Simulation summary

rhombohedral magnesium cyanamide (space group R-3m, #166) / DD-r²SCANH / calculated width of the largest electronic gap close to E_F 6.720 eV / calculated HOMO-LUMO energy gap ΔE_HL 6.720 eV
Sn3Bi12S20Cl (space group P31m) / DFT-LDA / calculated width of the largest electronic gap close to E_F 0.513 eV / calculated HOMO-LUMO energy gap ΔE_HL 0.000 eV
monoclinic Hf4Ca4O11 (space group Pm, #6), Y incorporated on the Hf sublattice (Y_Hf) (6-fold site), site fraction 1/8 / DD-RSH-CAM / calculated width of the largest electronic gap close to E_F 3.258 eV / calculated HOMO-LUMO energy gap ΔE_HL 1.759 eV / net spin magnetic moment per cell 1 μB / maximum spin magnetic moment on a single atom 0.029 μB
orthorhombic AlGaCu2O4 (space group Imm2, #44) / HSE06 hybrid DFT / calculated width of the largest electronic gap close to E_F 2.984 eV / calculated HOMO-LUMO energy gap ΔE_HL 2.984 eV; vs measured: CuAl0.5Ga0.5O2 (alloy, R-3m): band gap 2.84 eV (optical absorption)
AgCu2PSe4 (space group I-42m), Mn substituting for Cu, 1 in 8 / HSE06 hybrid DFT (remark: doubtful: the moment doesn't fit the electron count, so bands are partly filled on this k-mesh) / calculated width of the largest electronic gap close to E_F 0.984 eV / calculated HOMO-LUMO energy gap ΔE_HL 0.000 eV / net spin magnetic moment per cell 4.25 μB / maximum spin magnetic moment on a single atom 4.356 μB
tetragonal NiCa2N2 (space group I4/mmm, #139), In incorporated on the Ni sublattice (In_Ni), site fraction 1/6 / HSE06 hybrid DFT (remark: doubtful) / calculated width of the largest electronic gap close to E_F 0.708 eV / net spin magnetic moment per cell 1 μB
monoclinic Ga5InTe4S2 (space group Cm, #8), I incorporated on the Te sublattice (I_Te) (site 3 of 4), doped with 25% iodine / HSE06+D3(BJ) / calculated width of the largest electronic gap close to E_F 0.894 eV / calculated HOMO-LUMO energy gap ΔE_HL 0.000 eV
monoclinic FeCaO2Cl (space group C2/m, #12), neutral Ca antisite on the Fe site (Ca_Fe), supercell of 30 atoms / r2SCAN meta-GGA (remark: not the ground state) / calculated width of the largest electronic gap close to E_F 0.223 eV / calculated HOMO-LUMO energy gap ΔE_HL 0.223 eV
orthorhombic AlGa7P6As2 (space group Cmm2, #35) / M08-HX / calculated width of the largest electronic gap close to E_F 3.823 eV / calculated HOMO-LUMO energy gap ΔE_HL 3.823 eV
monoclinic Zn2CdMg2O5 (space group C2, #5) / TASK / calculated width of the largest electronic gap close to E_F 2.727 eV / calculated HOMO-LUMO energy gap ΔE_HL 2.727 eV
rhombohedral Al3GaP2As2 (space group R3m, #160), neutral Cu interstitial defect (Cu_i), supercell of 32 atoms / r2SCAN meta-GGA / calculated width of the largest electronic gap close to E_F 1.275 eV / calculated HOMO-LUMO energy gap ΔE_HL 0.000 eV
Pb2CaO2Cl2, In incorporated on the Pb sublattice (In_Pb) in a sheet, site fraction 1/10 / r2SCAN meta-GGA / calculated width of the largest electronic gap close to E_F 1.405 eV / calculated HOMO-LUMO energy gap ΔE_HL 1.405 eV
trigonal cadmium iodide (space group P-3m1, #164), Cl incorporated on the I sublattice (Cl_I) (site 2 of 5), site fraction 1/30 / HISS / calculated width of the largest electronic gap close to E_F 3.587 eV / calculated HOMO-LUMO energy gap ΔE_HL 3.587 eV; vs measured: undoped CdI2 (phase not stated): band gap 3.1 eV (bulk)
InAlBP3 (space group Pmn21), Si substituting for In, 1 in 4 / HSE06 hybrid DFT / calculated width of the largest electronic gap close to E_F 0.489 eV / calculated HOMO-LUMO energy gap ΔE_HL 0.000 eV
rutile GeO2 (space group P42/mnm), Pt substituting for Ge, 1 in 8 / HSE06 hybrid DFT / calculated width of the largest electronic gap close to E_F 3.541 eV / calculated HOMO-LUMO energy gap ΔE_HL 3.541 eV; vs measured: undoped GeO2 (rutile, P42/mnm): band gap 4.68 eV (10 K, optical absorption)
orthorhombic barium thiosilicate (space group Ama2, #40), neutral vacancy on the Ba sublattice (V_Ba) (6-fold site), supercell of 28 atoms / DD-PBE0 / calculated width of the largest electronic gap close to E_F 2.978 eV / calculated HOMO-LUMO energy gap ΔE_HL 1.843 eV / net spin magnetic moment per cell 2 μB / maximum spin magnetic moment on a single atom 0.314 μB
monoclinic GaSc5N6 (space group C2/m, #12), Pb incorporated on the Sc sublattice (Pb_Sc) (site 2 of 3), site fraction 1/15 / DFT (PBEsol) / calculated width of the largest electronic gap close to E_F 0.634 eV / calculated HOMO-LUMO energy gap ΔE_HL 0.000 eV
tetragonal strontium titanate (space group I4/mcm, #140), Te incorporated on the Ti sublattice (Te_Ti), site fraction 1/8 / DFT (PBEsol) / calculated width of the largest electronic gap close to E_F 0.906 eV / calculated HOMO-LUMO energy gap ΔE_HL 0.184 eV; vs measured: undoped SrTiO3 (perovskite, I4/mcm): band gap 3.26 eV (single crystal, 3 K, optical absorption)
In4Ga3P2As5 (space group R3m) / HSE06 hybrid DFT / calculated width of the largest electronic gap close to E_F 0.492 eV / calculated HOMO-LUMO energy gap ΔE_HL 0.492 eV
tetragonal lithium thioantimonate (space group I-42m, #121) / HISS / calculated width of the largest electronic gap close to E_F 4.045 eV / calculated HOMO-LUMO energy gap ΔE_HL 4.045 eV
monoclinic lanthanum yttrium sulfide (space group P21/m, #11) / optB88-vdW / calculated width of the largest electronic gap close to E_F 0.973 eV / calculated HOMO-LUMO energy gap ΔE_HL 0.973 eV
Mg2RhBiO6 (space group R3), neutral Bi interstitial, 40-atom cell / HSE06 hybrid DFT (remark: doubtful: the k-mesh, or the interpolation on it, may be too coarse) / calculated width of the largest electronic gap close to E_F 1.268 eV
triclinic RuP3 (space group P-1, #2), Sn incorporated on the P sublattice (Sn_P) (site 4 of 6), site fraction 1/36 / vdW-DF2 / calculated width of the largest electronic gap close to E_F 0.883 eV / calculated HOMO-LUMO energy gap ΔE_HL 0.000 eV
wolframite-type InVO4 (space group P2/c), Al substituting for In, 1 in 4 / r2SCAN meta-GGA / calculated width of the largest electronic gap close to E_F 1.999 eV / calculated HOMO-LUMO energy gap ΔE_HL 1.999 eV
Ca3Al3Si2SbO14 (space group P321), F substituting for O (next to 1 Al and 1 Si), 1 in 42 / HSE12 / calculated width of the largest electronic gap close to E_F 3.605 eV / calculated HOMO-LUMO energy gap ΔE_HL 1.871 eV / net spin magnetic moment per cell 1 μB / maximum spin magnetic moment on a single atom 0.384 μB
rhombohedral RuScSr2O6 (space group R-3, #148), neutral native O interstitial (O_i), supercell of 30 atoms / r2SCAN meta-GGA (remark: not the ground state) / calculated width of the largest electronic gap close to E_F 0.691 eV / calculated HOMO-LUMO energy gap ΔE_HL 0.691 eV
triclinic manganese thiochromite (space group P-1, #2) / HSE06 hybrid DFT / calculated width of the largest electronic gap close to E_F 1.627 eV / calculated HOMO-LUMO energy gap ΔE_HL 1.627 eV / maximum spin magnetic moment on a single atom 4.303 μB; vs measured: MnCr2S4 (Fd-3m): ordered moment 4.7 μB (for Mn, at 4.2 K, by neutron diffraction)
monoclinic Al3GaN4 (space group P21, #4) / optB88-vdW / calculated width of the largest electronic gap close to E_F 3.722 eV / calculated HOMO-LUMO energy gap ΔE_HL 3.722 eV; vs measured: Al0.75Ga0.25N (alloy, wurtzite, P63mc): band gap 5.25 eV (film, 300 K, deep-UV photoluminescence)
BaPbHf2O6 (space group Amm2) / r²SCAN+rVV10 / calculated width of the largest electronic gap close to E_F 4.183 eV / calculated HOMO-LUMO energy gap ΔE_HL 4.183 eV
orthorhombic VAg3Te4 (space group Pmn21, #31) / HSE06+SOC (remark: doubtful) / calculated width of the largest electronic gap close to E_F 0.733 eV / calculated HOMO-LUMO energy gap ΔE_HL 0.733 eV
Al3PAs2 (space group I-4m2), Zn substituting for Al (next to 2 As and 2 P), 1 in 15 / SCAN / calculated width of the largest electronic gap close to E_F 1.690 eV / calculated HOMO-LUMO energy gap ΔE_HL 0.000 eV
trigonal AlGa5N5As (space group P3, #143) / HSE06 hybrid DFT / calculated width of the largest electronic gap close to E_F 2.405 eV / calculated HOMO-LUMO energy gap ΔE_HL 2.405 eV / Hill shear modulus 95.98 GPa / Hill Young's modulus E_H 241.3 GPa / elastic stiffness c11 301.1 GPa / elastic stiffness c12 107.1 GPa